Simulation summary

Compound & Symmetry & Case & Theory & Remark & Bulk modulus B [GPa] & measured \\
\hline
rocksalt CaTe & #225 & - & r²SCAN & - & 40 & bulk modulus 41.8 GPa (high-pressure X-ray diffraction) \\
AuSbSe2 & R-3m & - & PET-OMat-S (machine-learned potential) & - & 38 & - \\
otavite (CdCO3) & R-3c & at 3 GPa & PBEsol & - & 118 & CdCO3 (calcite structure, R-3c): bulk modulus 97 GPa (powder, 300 K, high-pressure energy-dispersive XRD) \\
Pb$_3$SnSe$_4$ (lead tin selenide) & #65 & - & r²SCAN & - & 52 & - \\
Mg$_2$SrWO$_6$ (magnesium strontium tungsten oxide) & #12 & - & LDA & - & 133 & - \\
CaY$_2$SnO (calcium yttrium tin oxide) & #123 & - & PBEsol & - & 81 & - \\
Ba$_4$ZnCdAs$_4$ (barium zinc cadmium arsenide) & #8 & - & PET-OMat-S (machine-learned potential) & doubtful: this method may have relaxed the cell to another structure than the given one & 30 & - \\
Ta-W compound Ta$_4$W$_5$ & #164 & - & EAM (force field) & - & 249 & - \\
Sr3PdAs4 & Immm & - & MACE-MPA-0 (machine-learned potential) & - & 45 & - \\
GaMoO$_4$F & #129 & - & HSE12s & - & 107 & - \\
Cu-Pt compound CuPt$_3$ & #47 & - & PBEsol & - & 257 & - \\
Ba$_4$PbTeSe$_4$ & #87 & - & PET-OMAD-S (machine-learned potential) & - & 38 & - \\
InFeVBr$_6$ (indium iron vanadium bromide) & #149 & - & SevenNet-l3i5 (machine-learned potential) & not the ground state & 19 & - \\
In$_2$Ga$_5$P$_3$As$_4$ & #160 & - & PET-OMat-S (machine-learned potential) & - & 60 & - \\
Ta-Pd-Zn compound TaPdZn$_2$ & #123 & - & HSE06 & - & 154 & - \\
Sc-Pt-Pd-In compound ScPtPdIn & #216 & - & HSE06 & - & 142 & - \\
Na$_2$YAgI$_6$ (sodium yttrium silver iodide) & #146 & - & PBEsol & - & 11 & - \\
Zr-Rh-In compound Zr$_4$RhIn & #123 & - & MACE-MPA-0 (machine-learned potential) & - & 125 & - \\
LiNbO3-type MgTiO3 & R3c & - & PET-OMAD-S (machine-learned potential) & - & 167 & MgTiO3 (R-3): bulk modulus 161 GPa (single crystal, high-pressure single-crystal X-ray diffraction) \\
Hf2Nb2VN5 & P3m1 & - & PBEsol & - & 298 & - \\
Ba$_2$ScZrO$_6$ (barium scandium zirconium oxide) & #225 & - & PBEsol & - & 141 & - \\
Ba-La-Ni-Bi compound BaLaNi$_2$Bi$_2$ & #164 & - & SevenNet-l3i5 (machine-learned potential) & - & 54 & - \\
W-Cr compound W$_5$Cr & #123 & - & HSE06 & - & 322 & - \\
SrPdF6 & R-3 & - & PBEsol & - & 11 & - \\